First-principles data

## r-BN (R3m)
PBE0@PBE results
calculated smallest direct gap: 6.841 eV
measured: BN (hexagonal (h-BN), P63/mmc): smallest direct gap 6.4 eV (film, 300 K, photocurrent spectroscopy)

## rock salt HfN (Fm-3m, No. 225), (001) surface, 15.9 Å thick film
PET-MAD-S 1.6 (machine-learned potential) results
surface energy: 1.43 J/m2

## Ni3Sn4 (C2/m, No. 12)
r²SCAN results
density of states within about 0.2 eV of the Fermi level: 0.398 states/eV per atom

## cotunnite-type CaH2, Sb incorporated on the Ca sublattice, on 1 of 8 sublattice sites
revTPSS results
remark: doubtful: it includes the strain energy of another functional's geometry
substitution energy: 5.32 eV

## W2CoNi (Pmmm, No. 47), (110) surface, 6.5 Å thick film
GGA-PBE results
mean distance to the nearest neighbour: 2.577 Å
distance between the film's outermost nuclei: 4.301 Å
shortest distance between two atoms: 2.564 Å

## ordered GaTe0.5Se0.5 (P-3m1, No. 164), 2D sheet, 2-layer-thick film
LDA results
calculated smallest direct gap: 0.812 eV
measured: GaTe0.5Se0.5 (alloy, monoclinic, C2/m): band gap 1.8 eV (nanostructure, photoluminescence)

## VTiGe2 (Immm), (100) surface, 7.1 Å film
GGA-PBE results
surface energy: 1.70 J/m2

## TaW (Cmmm, No. 65), (010) surface, 13.7 Å thick film
GGA-PBE results
work function: 4.79 eV

## Cu2ZrP2 (P-3m1), (0001) surface, 12.2 Å film
revPBE results
density of states within about 0.2 eV of the Fermi level: 0.172 states/eV per atom

## HfGeSn4N8 (Pm, No. 6)
GGA-PBE results
remark: doubtful: it includes the strain energy of another functional's geometry
energy of mixing from GeSn2N4 and HfSn2N4 in the P21/m structure: 24.58 meV/atom

## RhCo2 (Immm, No. 71), (001) surface, 7.7 Å thick film
GGA-PBEsol results
remark: doubtful
density of states within about 0.2 eV of the Fermi level: 1.338 states/eV per atom
spin polarisation near the Fermi level: -38.12 %

## ordered AlP0.75As0.25 (R3m, No. 160), S incorporated on the P sublattice (site 2 of 3), on 1 of 12 sublattice sites
LDA results
remark: doubtful: it includes the strain energy of another functional's geometry
substitution energy: -0.07 eV